We ran G0W0@r2SCAN on monoclinic KAsH2 [C2, no. 5] (start: r²SCAN) and found that its least direct gap by G0W0 from r2SCAN is 4.19 eV and its excess of the least direct gap over the band gap by G0W0 from r2SCAN is 0.00 eV.
When Sr2Cd3O5 [R3m] (start: r²SCAN) is calculated with G0W0@r2SCAN, the least direct gap by G0W0 from r2SCAN is 2.16 eV and the excess of the least direct gap over the band gap by G0W0 from r2SCAN is 0.00 eV.
When Sr4PbSn [P21/m] (start: r²SCAN) is calculated with G0W0@r2SCAN, the least direct gap by G0W0 from r2SCAN is 0.71 eV and the excess of the least direct gap over the band gap by G0W0 from r2SCAN is 0.00 eV.
We ran G0W0@r2SCAN on irarsite (IrAsS) [P213] (start: r²SCAN) and found that its least direct gap by G0W0 from r2SCAN is 2.86 eV and its excess of the least direct gap over the band gap by G0W0 from r2SCAN is 0.61 eV.
We ran G0W0@r2SCAN on monoclinic mercury vanadium oxide (HgVO3) [C2/m, no. 12] and found that its least direct gap by G0W0 from r2SCAN is 3.83 eV and its excess of the least direct gap over the band gap by G0W0 from r2SCAN is 0.42 eV.
When orthorhombic Ac2TiGe2O9 [I222, no. 23] (start: r²SCAN) is calculated with G0W0@r2SCAN, the least direct gap by G0W0 from r2SCAN is 3.80 eV and the excess of the least direct gap over the band gap by G0W0 from r2SCAN is 0.00 eV.
We ran G0W0@r2SCAN on tetragonal lanthanum niobate (LaNbO4) [I4_1/a, no. 88] (start: r²SCAN) and found that its least direct gap by G0W0 from r2SCAN is 6.34 eV and its excess of the least direct gap over the band gap by G0W0 from r2SCAN is 0.00 eV. When LaNbO4 (monoclinic fergusonite, C2/c) is measured, the band gap is 4.35 eV (powder, UV-vis diffuse reflectance).
When LiSrP [P4/nmm] (start: r²SCAN) is calculated with G0W0@r2SCAN, the least direct gap by G0W0 from r2SCAN is 1.94 eV and the excess of the least direct gap over the band gap by G0W0 from r2SCAN is 0.00 eV.
When orthorhombic rubidium copper oxide (RbCuO2) [Cmcm, no. 63] (start: r²SCAN) is calculated with G0W0@r2SCAN, the least direct gap by G0W0 from r2SCAN is 3.67 eV and the excess of the least direct gap over the band gap by G0W0 from r2SCAN is 0.39 eV.
We ran G0W0@r2SCAN on monoclinic Ba2TiOF6 [Cc, no. 9] and found that its least direct gap by G0W0 from r2SCAN is 7.16 eV and its excess of the least direct gap over the band gap by G0W0 from r2SCAN is 0.00 eV.
We ran G0W0@r2SCAN on CaLaN2H [R3m] and found that its least direct gap by G0W0 from r2SCAN is 2.83 eV and its excess of the least direct gap over the band gap by G0W0 from r2SCAN is 0.10 eV.
When orthorhombic calcium hafnate [Pnma, no. 62] is calculated with G0W0@r2SCAN, the least direct gap by G0W0 from r2SCAN is 6.88 eV and the excess of the least direct gap over the band gap by G0W0 from r2SCAN is 0.00 eV.